Cs₃Rb₂AgSb₂ [R-3m, No. 166]; SevenNet-0+D3(BJ) (machine-learned potential); elastic constant C44: 5.38 GPa; Poisson's ratio (Hill average): 0.302; longitudinal speed of sound in a polycrystal: 2.334 km/s; transverse speed of sound in a polycrystal: 1.243 km/s; elastic Debye temperature: 118.0 K
tantalum hemicarbide (Ta₂C) [P-31m, No. 162]; HSE; formation energy: -0.7 eV/atom [measured: Ta2C (P-3m1): formation enthalpy -203 kJ/mol (298 K)]
Pt₃Ag [P-6m2, No. 187]; TM; volume: 15 Å³/atom [measured: Pt3Ag (Pm-3m): volume 14.83 Å³/atom (diffraction)]
ordered SrSe₀.₅Te₀.₅ [P4/mmm, No. 123]; r²SCAN; density: 4.603 g/cm³; mean distance to the nearest neighbour: 3.253 Å; lattice constant a: 4.601 Å; lattice constant c: 6.507 Å; mean distance from the Sr site to its 6 nearest neighbours: 3.253 Å
HfPt4S10 [C2/m]; rVV10; electron effective mass: 0.48 m_e
bismuth telluride (Bi₂Te₃) [C2/m, No. 12]; TPSSh; calculated band gap: 0.9 eV [measured: Bi2Te3 (rhombohedral, R-3m): band gap 0.14 eV]
YAuCuIn [Imm2, No. 44]; SOGGA; volume: 19 Å³/atom
Ti2SiGe3 [Cm]; DFT-LDA; density of states within about 0.2 eV of the Fermi level: 0.567 states/eV per atom
ordered BaSn₀.₅Ge₀.₅ [Amm2, No. 38]; r²SCAN (remark: without LO-TO splitting); highest zone-center phonon: 162 cm-1
InGaPSb [P3m1], +6.75% shear strain between [0001] and [1-100]; DFT-LDA; lowest optical phonon at the zone centre (negative if imaginary): 42.57 cm⁻¹
Ni₅Al [Cmmm, No. 65], -4.5% strain along the [001] axis, no transverse cell relaxation; EAM (force field); energy relative to the unstrained cell: 13.21 meV/atom; uniaxial stress, positive in tension: -8.936 GPa
Hf2Ge [I4/mcm], +1% uniaxial strain along [110]; r²SCAN; calculated band gap: 0.0 eV [measured: unstrained Hf2Ge (I4/mcm): band gap 0 eV (metallic, no gap)]
MgScIrPt [F-43m, No. 216]; GGA-PBEsol; mean Fermi velocity: 4.495 10⁵ m/s; shear modulus (Hill average): 33.20 GPa; Young's modulus (Hill average): 93.05 GPa; elastic constant C11: 163.2 GPa; elastic constant C12: 154.1 GPa; elastic constant C44: 90.20 GPa
Re₂CoSn₃ [Cmmm, No. 65]; DFT-LDA; volume: 19 Å³/atom
CoCu2Ag2 [P3m1], at 16 GPa; GGA-PBEsol (remark: without LO-TO splitting); highest zone-center phonon: 306 cm-1
Ti₂MoS₄Se₂ [P-6m2, No. 187], using the W₂MoS₄Se₂ cell parameters; HSEsol; calculated band gap: 0.0 eV
MgCd₄Hg₃S₈ [P3m1, No. 156]; GGA-PBEsol; electron effective mass: 0.07 m_e
K₃Ta₂BiO₉ [P-3m1, No. 164], biaxially strained by +0.75% in the (0001) plane; r²SCAN; energy relative to the unstrained cell: 1.513 meV/atom; mean in-plane stress, positive in tension: 2.425 GPa
Hg₃S₂Te [Imm2, No. 44]; r²SCAN; lowest optical phonon at the zone centre (negative if imaginary): 17.55 cm⁻¹
BaLaAg₂Sb₂ [P-3m1, No. 164], using the BaLaPd₂Sb₂ cell parameters; WC; calculated band gap: 0.0 eV
In₂GaAlP₄ [Amm2, No. 38]; HISS+SOC; calculated band gap: 2.3 eV [measured: Al0.25Ga0.25In0.5P (alloy, F-43m): band gap 2.25 eV (disordered alloy, at direct-indirect crossover composition)]
alpha-GeTe [R3m], +3% uniaxial strain along [11-20]; r²SCAN (remark: without LO-TO splitting); highest zone-center phonon: 153 cm-1 [measured: unstrained GeTe (rhombohedral ferroelectric, R3m): highest zone-centre phonon 127 cm⁻¹ (Raman scattering)]
ordered SnS₀.₆Se₀.₄ [Immm, No. 71]; MACE-MPA-0 (machine-learned potential); lowest optical phonon at the zone centre (negative if imaginary): -83.38 cm⁻¹
Sr2MgH6 [P-3m1]; DSH; calculated smallest direct gap: 4.853 eV
Ir2RhAl3 [Cmmm], +1% biaxial strain in the (001) plane; r²SCAN (remark: without LO-TO splitting); highest zone-center phonon: 359 cm-1
Mg₂NiO₃ [P-3m1, No. 164]; HSE03; volume: 9 Å³/atom
La₃GaO₆ [Cmc2₁, No. 36], external pressure of 12 GPa; r²SCAN; calculated band gap: 4.7 eV
Sr₄PbSe₅ [I4/m, No. 87]; GGA-PBEsol; mean electronic relative permittivity: 6.874; long-wavelength refractive index (mean over directions): 2.622; birefringence (extraordinary less ordinary index): 0.271
BaSrZn2Sn2 [P-3m1]; HSE (remark: doubtful: the k-mesh, or the interpolation on it, may be too coarse); density of states within about 0.2 eV of the Fermi level: 0.149 states/eV per atom
BeZn₂CdSe₄ [P-42m, No. 111]; GGA-PBEsol; electron effective mass: 0.12 m_e
Ba2Cu2CoO2Se2 [I4/mmm]; GGA-PBEsol; density: 6.856 g/cm³; mean distance to the nearest neighbour: 2.350 Å; lattice constant a: 3.931 Å; lattice constant c: 20.40 Å; mean distance from the Cu site to its 8 nearest neighbours: 2.619 Å
potassium orthovanadate (K₃VO₄) [I-42m, No. 121], biaxially strained by -2% in the (001) plane; PET-OMat-S (machine-learned potential); energy relative to the unstrained cell: 1.965 meV/atom; mean in-plane stress, positive in tension: -0.765 GPa